With GFN1-xTB (tight binding), we obtain for CoNi₃GeSi₃ in No. 6 (under 1.5 GPa) (remark: doubtful: it relaxed to a cell whose proportions differ from the given one's by over 8%) a volume per atom of 13 A^3/atom. With PET-MAD-S 1.6+D3(BJ) (machine-learned potential), we obtain for 3R-MoS2 in R3m (at 6 GPa) a volume per atom of 16 A^3/atom. Experiment gives MoS2 (R3m) at ambient pressure a volume of 17.68 Å³/atom (diffraction). With GGA-PBE, we obtain for TiCoAl₂ in No. 225 a lowest zone-centre optic mode frequency (negative when imaginary) of 137.0 cm^-1. With SevenNet-0 (machine-learned potential), we obtain for In₂GaP₂As in No. 156 a volume per atom of 26 A^3/atom. Calculations on KScTi₂O₆ in No. 121 with GGA-PBEsol (remark: without LO-TO splitting) yield a top zone-centre optical mode of 792 cm^-1. Calculations on a 2D slab of PbCl₂ (isotropic in-plane strain of +3%) with WC yield a ΔE vs. the undeformed cell of 6.307 meV atom⁻¹ and a mean in-plane stress (σxx + σyy)/2 (negative in compression) of 0.612 N/m. With WC, we obtain for Sc₂In in No. 194 (-3.6% biaxial strain parallel to (10-10), zero out-of-plane strain) a N(E) within ~0.2 eV of EF of 1.322 states/eV per atom, a ΔE vs. the undeformed cell of 33.23 meV atom⁻¹ and a half-trace of the in-plane stress tensor (compression negative) of -7.221 GPa. Calculations on NiO in No. 131 (uniaxial strain ∥ [100]: +2%, transverse dimensions constant) with rigid-ion Morse (force field) yield a lowest zone-centre optic mode frequency (negative when imaginary) of 105.9 cm^-1. Calculations on Cd₃ZnTe₂Se₂ in No. 35 (-0.5% isotropic strain within the (010) plane) with GGA-PBE yield a d_max from Se to its first coordination shell of 2.718 angstrom and an out-of-plane strain normal to (010) of 0.441 %. Calculations on rock-salt InN in No. 225 (under 3 GPa) with GGA-PBEsol yield a H − HWZ of 110.0 meV atom⁻¹, a Voigt–Reuss–Hill shear modulus of 111.3 GPa and a VRH-averaged elastic modulus E of 278.2 GPa. With PBE+U, we obtain for MgMnGe₂O₆ in No. 15 a computed gap between occupied and unoccupied bands at the sampled k-points (may overestimate the band gap, reported as 0 below 0.1 eV) of 1.52 eV. With rev-vdW-DF2, we obtain for BiCoO₂S in No. 25 (under 4.5 GPa) a d_max from Bi to its first coordination shell of 2.794 angstrom and a ΔV/V0 of -6.957 %. Calculations on a sheet of Bi2Se2Te (+1.5% biaxial strain in its plane) with GGA-PBE yield an avg. NN distance rNN of 2.982 angstrom, a separation of the outermost nuclei along the surface normal of 7.191 angstrom, a shortest Te–X distance (X in the first shell) of 3.278 angstrom and a d_max from Te to its first coordination shell of 3.278 angstrom. Calculations on Zr₄NbO₁₀ in No. 71 with GGA-PBEsol yield a computed electronic band gap of 0.0 eV. Calculations on BiNbC₂ in No. 156 with LDA (remark: doubtful: it includes the strain energy of another functional's geometry) yield a formation energy of 0.8 eV/atom. With LDA, we obtain for AlBN₂ in No. 156 (under 8 GPa) a lowest zone-centre optic mode frequency (negative when imaginary) of 304.9 cm^-1 and a direction-averaged optical dielectric constant of 4.811.